Computed values

According to WC, Cd3ZnS4 [P3m1] has a calculated maximum gap around the Fermi energy of 1.236 eV and a calculated energy separation between the highest filled and lowest empty states of 1.236 eV.

According to SCAN+rVV10, neutral v_{S} (site 1 of 4) in PtSn3S4Se4 [Pm] (supercell of 24 atoms) has a calculated maximum gap around the Fermi energy of 0.977 eV and a calculated energy separation between the highest filled and lowest empty states of 0.977 eV.

At the DFT-LDA level, neutral v_{Al} (site 3 of 4) in Al6PAs5 [Cm] (supercell of 36 atoms) (remark: doubtful) shows a calculated maximum gap around the Fermi energy of 1.176 eV.

According to HSE, Hf2PbSrO6 [Amm2] has a calculated maximum gap around the Fermi energy of 4.669 eV and a calculated energy separation between the highest filled and lowest empty states of 4.669 eV.

According to r2SCAN50, neutral Ge_{Zr} (site 1 of 2) in Zr2La2GeO9 [C2/m] (supercell of 28 atoms) has a calculated maximum gap around the Fermi energy of 8.402 eV and a calculated energy separation between the highest filled and lowest empty states of 8.402 eV.

According to HSE, In_{Ca} in V2CaO5 [Pmmn] (1 out of 4) has a calculated maximum gap around the Fermi energy of 1.538 eV, a calculated energy separation between the highest filled and lowest empty states of 0.711 eV, a net magnetic moment of the simulation cell (spin only) of 1 μ_B and a highest spin moment of any atom of 0.784 μ_B.

At the r2SCAN+D3(BJ) level, Se substituting for Bi in Sr3Bi2 [R-3c] (1 in 12) (remark: doubtful: the moment doesn't fit the electron count, so bands are partly filled on this k-mesh) shows a calculated maximum gap around the Fermi energy of 0.518 eV and a calculated energy separation between the highest filled and lowest empty states of 0.000 eV.

According to HSE, P_{O} (site 3 of 6) in Bi2S3O12 [C2/c] (1 out of 24) has a calculated maximum gap around the Fermi energy of 2.656 eV, a calculated energy separation between the highest filled and lowest empty states of 2.656 eV, a net magnetic moment of the simulation cell (spin only) of 1 μ_B and a highest spin moment of any atom of 0.426 μ_B.

At the B1WC level, Mo_{Si} in Si (1 out of 54) shows a calculated maximum gap around the Fermi energy of 1.382 eV, a calculated energy separation between the highest filled and lowest empty states of 1.382 eV, a net magnetic moment of the simulation cell (spin only) of 2 μ_B and a highest spin moment of any atom of 1.465 μ_B. Experiment gives undoped Si (diamond cubic, Fd-3m) a band gap of 1.12 eV (300 K, absorptance spectroscopy with Tauc analysis).

According to evGW@r2SCAN, Be_{Mg} in ZnHgMg2Se4 [I-42m] (1 out of 8) has a calculated maximum gap around the Fermi energy of 2.429 eV and a calculated energy separation between the highest filled and lowest empty states of 2.429 eV.

At the HISS level, Br substituting for Cl in a sheet of TaGaOCl4 (1 in 16) shows a calculated maximum gap around the Fermi energy of 3.291 eV and a calculated energy separation between the highest filled and lowest empty states of 3.291 eV.

At the HSE level, neutral v_{As} (site 3 of 5) in In6As5Sb [C2] (supercell of 36 atoms) shows a calculated maximum gap around the Fermi energy of 0.553 eV and a calculated energy separation between the highest filled and lowest empty states of 0.000 eV.